* Ge2ScGaTe5 [P3m1]: rVV10 total density of states (TDOS) at E_F 0.434 states/eV per atom
* monoclinic K2P4S7 [C2/c, monoclinic]: MS2 conduction-band effective mass 0.93 mₑ
* tetragonal Ge3C [P-4m2, tetragonal], -2% [100] uniaxial strain: DFT (PBE) DOS within ~0.2 eV of E_F 0.148 states/eV per atom, strain energy 2.640 meV per atom, tension-positive uniaxial stress -2.255 GPa
* cubic Te [Pm-3m, cubic]: DFT (LDA) volume 31 Å3/atom [experiment: Te (P3221): volume 33.77 Å³/atom (diffraction)]
* orthorhombic VCr3B3C [Amm2, orthorhombic], +1.6% equibiaxial strain in (001): MACE-MPA-0 (machine-learned potential) volume 8 Å3/atom
* orthorhombic Ba3Al2Sn2 [Immm, orthorhombic], (001)-plane biaxial strain: +2.4%, cell clamped out of plane: DFT (r2SCAN) mean nearest-neighbor separation 3.123 angstrom, d_min(Al–first shell) 2.555 angstrom, longest Al–X distance (X = first-shell neighbor) 2.811 angstrom
* WMoTe4, sheet: Stillinger-Weber (force field) (remark: without LO-TO splitting) highest optical phonon frequency at Γ 315 cm-1
* 4H-ZnS, [11-20]–[1-100] shear strain: +4.5%: DFT (PBEsol) (remark: without LO-TO splitting) highest optical phonon frequency at Γ 338 cm-1 [experiment: unstrained ZnS (F-43m): highest zone-centre phonon 277 cm⁻¹ (Raman scattering at room temperature)]
* tetragonal MnFe5Ni6 [P4/mmm, tetragonal]: DFT (PBEsol) unit cell dimension a 2.459 angstrom, length of lattice vector c 21.26 angstrom, density ρ 8.866 g/cm³, mean nearest-neighbor separation 2.459 angstrom, d_min(Mn–first shell) 2.459 angstrom, longest Mn–X distance (X = first-shell neighbor) 2.467 angstrom
* GeSi7 [P-4m2], -1% biaxial strain in the (001) plane: revPBE volume 21 Å3/atom
* rhombohedral ordered Ge0.75Sn0.25 [R3m, rhombohedral]: DFT (PBEsol) DOS within ~0.2 eV of E_F 0.058 states/eV per atom
* rock-salt SrSe [Fm-3m, cubic], +3% equibiaxial strain in (001): GLLB-SC harmonic average of the effective mass of holes over crystal directions 0.546 mₑ
* tetragonal LaLuAl2O6 [I-42m, tetragonal], -1% [110] uniaxial strain: MACE-MPA-0 (machine-learned potential) volume 11 Å3/atom
* sinoite (Si2N2O): DFT (PBE) calculated band gap 5.1 eV
* tetragonal KMgAs [P4/nmm, tetragonal], -3% equibiaxial strain in (100): PW91 volume 26 Å3/atom
* ZrSi5C6 [P3m1]: SevenNet-0 (machine-learned potential) volume 11 Å3/atom
* trigonal MgHgZnS3 [P3m1, trigonal]: PBE0@PBE calculated band gap 2.6 eV
* orthorhombic Sr2Ni3O5 [Immm, orthorhombic]: PBE+U maximum site-projected spin moment 1.740 μ_B
* YVN2Br2 [R3m]: PET-OMAD-S+D3(BJ) (machine-learned potential) formation energy from the elements -1.3 eV atom⁻¹
* BiSbSeTe2, two-dimensional structure, isotropic in-plane strain of +2%: PBE+D3(BJ) strain energy 5.723 meV per atom, average in-plane stress σ_2D (+ tensile, − compressive) 1.466 N/m
* ZnCl2, two-dimensional structure, isotropic in-plane strain of -2%: r2SCAN+D3(BJ) VBM depth below vacuum 8.0 eV
* bcc Mo: WC bulk modulus B_0 275 GPa [experiment: bulk modulus 261 GPa (fiber)]
* monoclinic PtNiGeSi [Pm, monoclinic]: PET-OMat-S (machine-learned potential) lowest zone-center optical phonon frequency (negative if imaginary) 84.53 cm-1
* trigonal PbSn2C3 [P3m1, trigonal], -3% axial strain along [0001] at fixed cross-section: GW (G₀W₀@PBE) calculated minimum direct band gap 0.428 eV